Calculated properties

At the TASK level, cubic C in Fd-3m ([110]–[001] shear strain: +1.5%) shows a calculated band gap of 4.25 eV. When unstrained C (diamond, Fd-3m) is measured, the band gap is 5.5 eV.